{"formula": "MoSe2", "case": "sheet, uniaxial ε = -0.5% along the shortest lattice translation", "xc": "DFT (PBEsol)", "calculated band gap [eV]": 1.60}
{"formula": "In3GaP4", "sg": "P-43m", "case": "+2.4% biaxial strain in the (111) plane, other dimensions held", "observed": "In0.75Ga0.25P (P63mc): band gap 1.6 eV (nanostructure, 10 K, photoluminescence assigned to band-to-band emission)", "xc": "HSE06@PBE", "calculated band gap [eV]": 0.90}